First-principles data

When TiNiSi2 (space group Cmcm) is calculated with r²SCAN+rVV10, the calculated bandgap energy is 0.0 eV.
When triclinic AgAu5In4Sb4 (space group P-1) (at 6 GPa) is calculated with DFT-LDA, the calculated bandgap energy is 0.0 eV.
When tetragonal Pd6NiAu (space group P4/mmm) (ferromagnetic (100) planes stacked antiferromagnetically) is calculated with r2SCAN meta-GGA, the calculated bandgap energy is 0.0 eV.
We ran GW (G0W0@HSE06) on AgMnZnAsTe4 (space group I-4) and found that its calculated bandgap energy is 1.4 eV.
We ran GW (G0W0@PBEsol) on rhombohedral SrAl2ZrO6 (space group R32) and found that its calculated bandgap energy is 5.3 eV.
In experiments on MnS2 (Pa-3), the band gap is 2.0 eV (approximate value quoted from Zhou et al.). We ran r²SCAN+rVV10 on MnS2 (space group P-3m1) (remark: doubtful: the gap is so narrow that the bands may be crossed or inverted) and found that its calculated bandgap energy is 0.1 eV.
We ran HSE06 hybrid DFT on orthorhombic ordered CaGa3Si0.5Ge0.5 (space group Amm2) and found that its calculated bandgap energy is 0.0 eV.
Measurements on NbSe2 (P63/mmc) find a band gap of 0 eV (a metal, no gap). We ran LAK on 2H-niobium diselenide and found that its calculated bandgap energy is 0.0 eV.
When tetragonal CaPb2S3 (space group I4/mmm) is calculated with PBE0, the calculated bandgap energy is 2.2 eV.
When monoclinic MgSn2Se3 (space group C2/m) (Immm ordering) is calculated with vdW-DF-cx, the calculated bandgap energy is 0.2 eV.
We ran SOGGA on orthorhombic TaMo5W3 (space group Imm2) and found that its calculated bandgap energy is 0.0 eV.
When monoclinic ordered Mg0.5Zn0.5Se0.5Te0.5 (space group Cc) is calculated with r²SCAN0, the calculated bandgap energy is 3.8 eV.
We ran HSE06+D3 on triclinic C7H7IN2S (space group P-1) (at 2 GPa) and found that its calculated bandgap energy is 4.0 eV.
When rhombohedral ordered Sn2.5Si0.5N4 (space group R-3m) is calculated with HSE06 hybrid DFT, the calculated bandgap energy is 1.6 eV.
We ran PBEsol+SOC on tetragonal CoAg (space group P4/nmm) and found that its calculated bandgap energy is 0.0 eV.
When inverse Heusler Fe2CoSi (space group F-43m) is calculated with PBEsol+DMFT, the calculated bandgap energy is 0.0 eV.
When hexagonal MnWP2 (space group P63/mmc) is calculated with HSE06 hybrid DFT, the calculated bandgap energy is 0.0 eV.
We ran rVV10 on C6H8O2 (space group C2/c) (at 4 GPa) and found that its calculated bandgap energy is 2.2 eV.
We ran r²SCAN+rVV10 on orthorhombic NiPdIn2 (space group Pmm2) ((001) biaxial strain, ε_∥ = +1%, ε_⊥ = 0) and found that its calculated bandgap energy is 0.0 eV.
When rhombohedral Nb2AgCo3 (space group R-3m) is calculated with r2SCAN meta-GGA, the calculated bandgap energy is 0.0 eV.
When AlAsSe (space group P21/m) is calculated with r²SCAN+rVV10, the calculated bandgap energy is 1.2 eV.
We ran r²SCAN0 on CBr2S4 (space group Pna21) and found that its calculated bandgap energy is 3.6 eV.
We ran vdW-DF-cx on tetragonal IrNiCuAl (space group P4mm) and found that its calculated bandgap energy is 0.0 eV.
We ran optPBE-vdW on monoclinic Zr2S3 (space group C2/m) and found that its calculated bandgap energy is 0.0 eV.
We ran DFT (PBEsol) on tetragonal ordered Mg0.5Cd0.5Se (space group P-4m2) (using the MgCdS2 cell parameters) and found that its calculated bandgap energy is 1.7 eV.
When cubic Rh7Al (space group Fm-3m) (under biaxial strain of -2.25% in the (001) plane) is calculated with DFT (PBEsol), the calculated bandgap energy is 0.0 eV.
When trigonal Sn3P2Se6 (space group P-3) is calculated with HSE06 hybrid DFT, the calculated bandgap energy is 0.4 eV.
Experimentally, unstrained PbCl2 (orthorhombic, Pnma) has a band gap of 4.86 eV (5 K, from n=1 and n=2 excitons, assumed hydrogenic, exciton series). When cotunnite (lead(II) chloride) (+2.25% [010]/[100] shear strain) is calculated with HSE06 hybrid DFT, the calculated bandgap energy is 4.8 eV.
When antiperovskite Ba3SnO (space group Pm-3m) is calculated with LC-ωPBE, the calculated bandgap energy is 3.5 eV.
We ran OFR2 on monoclinic Y2Pd5PtSi (space group Cm) and found that its calculated bandgap energy is 0.0 eV.
We ran DFT-LDA on trigonal Hf2NiCu3AlGa (space group P3m1) (at 7.5 GPa) and found that its calculated bandgap energy is 0.0 eV.
When trigonal Rb2PdNiH6 (space group P-3m1) is calculated with HSE06 hybrid DFT, the calculated bandgap energy is 0.7 eV.